When Al2 P1 Zr6 (P-62m, #189) is calculated with r2SCAN, the unit cell dimension a is 7.587 Å, the c-axis length is 3.697 Å, the density is 5.696 g/cm3, the nearest-neighbor distance averaged over all atoms is 2.817 Å and the min. internuclear distance is 2.667 Å.
We ran r2SCAN on As1 Co1 Nb1 (Pnma, #62) and found that its unit cell dimension a is 6.280 Å, its unit cell dimension b is 3.719 Å and its c-axis length is 7.107 Å.
When Cu1 O4 Sr1 (P-1, #2) is calculated with r2SCAN, the unit cell dimension a is 4.486 Å, the unit cell dimension b is 5.691 Å, the c-axis length is 6.272 Å, the density is 4.571 g/cm3, the nearest-neighbor distance averaged over all atoms is 1.739 Å and the min. internuclear distance is 1.299 Å.
We ran PBEsol on Au substituting for Fe (site 1 of 2) in Fe3 Ni1 (I4/mmm, #139) (1-in-27 replacement) and found that its unit cell dimension a is 3.488 Å, its c-axis length is 7.344 Å, its mean distance between the dopant and its 12 nearest neighbours is 2.562 Å and its change in average atomic volume is 2.067 %.
When Ce1 Ge2 Ni2 (I4/mmm, #139) is calculated with PBEsol, the unit cell dimension a is 4.081 Å, the c-axis length is 9.652 Å, the density is 8.320 g/cm3, the nearest-neighbor distance averaged over all atoms is 2.506 Å and the min. internuclear distance is 2.345 Å. In the lab, it shows a = 4.15, c = 9.854 Å (polycrystal, 295 K, X-ray powder diffraction).
When Se substituting for Te in Y2BiTe (R-3m) (1 in 7) is calculated with r2SCAN, the unit cell dimension a is 4.403 Å, the c-axis length is 21.49 Å, the mean distance between the dopant and its 6 nearest neighbours is 2.976 Å and the change in average atomic volume is -1.377 %.
When Mo substituting for Mn in Mn1 Se4 Ta2 (P-1, #2) (1-in-4 replacement) is calculated with PBEsol, the unit cell dimension a is 3.397 Å, the unit cell dimension b is 6.277 Å, the c-axis length is 7.074 Å, the mean distance between the dopant and its 6 nearest neighbours is 2.579 Å and the change in average atomic volume is -0.894 %.
We ran r2SCAN on Pd1 Pt1 Sc2 (P4/mmm, #123) and found that its unit cell dimension a is 4.646 Å and its c-axis length is 3.289 Å.
We ran r2SCAN on Bi2 Fe1 Zr6 (P31m, #157) (remark: doubtful: a reported test of magnetic order or of stability may not show what is said of it) and found that its unit cell dimension a is 7.921 Å and its c-axis length is 3.656 Å.
When Pd3 Pt1 (I4/mmm, #139) is calculated with r2SCAN, the unit cell dimension a is 3.921 Å, the c-axis length is 7.790 Å, the density is 14.26 g/cm3, the nearest-neighbor distance averaged over all atoms is 2.764 Å and the min. internuclear distance is 2.764 Å.
We ran r²SCAN+rVV10 on Be substituting for Sb (next to 3 Se and 3 Te) in Sb2Se2Te (R3m) (7.14% Be) and found that its unit cell dimension a is 4.086 Å, its c-axis length is 29.80 Å, its mean distance between the dopant and its 6 nearest neighbours is 3.141 Å and its change in average atomic volume is -0.889 %.
When vanadium substituting for Cr (site 3 of 3) in Cr5 Mn1 Rh6 (Cmmm, #65) (1-in-15 replacement) is calculated with PBEsol (remark: not the ground state; doubtful), the unit cell dimension a is 3.730 Å, the unit cell dimension b is 11.28 Å, the c-axis length is 7.225 Å, the mean distance between the dopant and its 12 nearest neighbours is 2.635 Å and the change in average atomic volume is 0.194 %.
We ran r²SCAN+D3(BJ) on Sb substituting for Te (next to 1 Hg and 3 Zn) in Hg1 S1 Te1 Zn1 (P2, #3) (1-in-6 replacement) and found that its unit cell dimension a is 7.327 Å, its unit cell dimension b is 4.210 Å, its c-axis length is 9.462 Å, its mean distance between the dopant and its 4 nearest neighbours is 2.660 Å and its change in average atomic volume is -0.019 %.
When PdNi7 (P4/mmm) is calculated with PBEsol, the unit cell dimension a is 2.518 Å and the c-axis length is 13.85 Å.
When Br1 I2 La1 (Cmcm, #63) is calculated with HSE06+D3, the unit cell dimension a is 4.345 Å, the unit cell dimension b is 14.16 Å, the c-axis length is 9.942 Å, the density is 5.134 g/cm3, the nearest-neighbor distance averaged over all atoms is 3.125 Å and the average spacing between neighboring layers is 7.079 Å.
We ran r2SCAN on Au substituting for Pt (next to 8 Pt and 4 V) in Pt6 Ti1 V1 (P4/mmm, #123) (1-in-24 replacement) and found that its unit cell dimension a is 3.922 Å, its c-axis length is 7.824 Å, its mean distance between the dopant and its 12 nearest neighbours is 2.799 Å and its change in average atomic volume is 0.555 %.
When Be on a lattice site in alpha-Ge (1-in-32 replacement) is calculated with r2SCAN, the unit cell dimension a is 5.646 Å, the mean distance between the dopant and its 4 nearest neighbours is 2.260 Å and the change in average atomic volume is -1.547 %.
When Ag1 In1 Mg14 (P4/mmm, #123) is calculated with r2SCAN, the unit cell dimension a is 6.260 Å and the c-axis length is 8.959 Å.
When Ca2 Pd1 Pt3 Si4 (C222, #21) is calculated with r2SCAN, the unit cell dimension a is 5.908 Å, the unit cell dimension b is 5.926 Å and the c-axis length is 9.919 Å.
We ran r2SCAN on Sc2 Zn1 Zr1 (P4/mmm, #123) and found that its unit cell dimension a is 3.239 Å, its c-axis length is 8.082 Å, its density is 4.828 g/cm3, its nearest-neighbor distance averaged over all atoms is 2.981 Å and its min. internuclear distance is 2.903 Å.
We ran r²SCAN+rVV10 on Sb substituting for Se (site 4 of 5) in Ge4 S3 Se5 Sn4 (Pm, #6) (1-in-10 replacement) and found that its unit cell dimension a is 8.986 Å, its unit cell dimension b is 3.902 Å, its c-axis length is 11.17 Å, its mean distance between the dopant and its 3 nearest neighbours is 2.893 Å and its change in average atomic volume is 0.041 %.
When W substituting for Nb (site 2 of 3) in Nb5SnGe2 (Fmmm) (1 in 20) is calculated with r2SCAN, the unit cell dimension a is 9.628 Å, the unit cell dimension b is 9.639 Å, the c-axis length is 12.12 Å, the mean distance between the dopant and its 11 nearest neighbours is 2.955 Å and the change in average atomic volume is -0.554 %.
We ran r2SCAN on Ta substituting for Nb in Cu1 Hf1 Nb1 Si2 (C2/m, #12) (1-in-6 replacement) and found that its unit cell dimension a is 9.669 Å, its unit cell dimension b is 3.799 Å, its c-axis length is 9.342 Å, its mean distance between the dopant and its 8 nearest neighbours is 2.768 Å and its change in average atomic volume is -0.167 %.
When Cl substituting for O in Bi1 O2 Y2 (I4/mmm, #139) (1-in-10 replacement) is calculated with PBEsol, the unit cell dimension a is 3.897 Å, the c-axis length is 13.18 Å, the mean distance between the dopant and its 4 nearest neighbours is 2.540 Å and the change in average atomic volume is 1.981 %.
We ran rVV10 on Gd substituting for In in In1 Si1 Te3 (P-31m, #162) (1-in-6 replacement) and found that its unit cell dimension a is 7.238 Å, its c-axis length is 7.211 Å, its mean distance between the dopant and its 6 nearest neighbours is 3.141 Å and its change in average atomic volume is 1.314 %.
When Hf2 O9 Pb3 Sn1 (P3m1, #156) is calculated with r2SCAN, the unit cell dimension a is 5.828 Å and the c-axis length is 7.233 Å.
We ran r²SCAN+rVV10 on Re substituting for Mn in Br2 Cl2 Mn1 (P-1, #2) (1-in-6 replacement) and found that its unit cell dimension a is 5.966 Å, its unit cell dimension b is 6.867 Å, its c-axis length is 6.954 Å, its mean distance between the dopant and its 6 nearest neighbours is 2.397 Å and its change in average atomic volume is 0.910 %.
We ran HSE06 on Cs2 Pd1 S2 (Immm, #71) and found that its unit cell dimension a is 3.707 Å, its unit cell dimension b is 7.580 Å, its c-axis length is 10.46 Å, its density is 4.931 g/cm3, its nearest-neighbor distance averaged over all atoms is 2.851 Å and its min. internuclear distance is 2.393 Å.
When Ti substituting for La in La1 Ni1 O4 Sr1 (Cmcm, #63) (1-in-4 replacement) is calculated with r2SCAN, the unit cell dimension a is 5.368 Å, the unit cell dimension b is 12.39 Å, the c-axis length is 5.469 Å and the change in average atomic volume is 1.161 %.
When O7 P2 Sr2 (C2/m, #12) is calculated with PBEsol, the unit cell dimension a is 7.147 Å, the unit cell dimension b is 9.602 Å, the c-axis length is 4.770 Å, the density is 3.594 g/cm3, the nearest-neighbor distance averaged over all atoms is 1.707 Å and the conventional-cell β is 99.71 degrees. When O7 P2 Sr2 (α, Pna21) is measured, the density is 3.65 g/cm³ (X-ray).
When Al4 Hf1 Ti2 (I4/mmm, #139) is calculated with r2SCAN, the unit cell dimension a is 6.654 Å and the c-axis length is 5.356 Å.
When Hf substituting for Zn in cubic spinel ZnGa2O4 (dopant: Hf, 12.5%) is calculated with r2SCAN, the unit cell dimension a is 8.413 Å, the mean distance between the dopant and its 4 nearest neighbours is 1.960 Å and the change in average atomic volume is 3.081 %.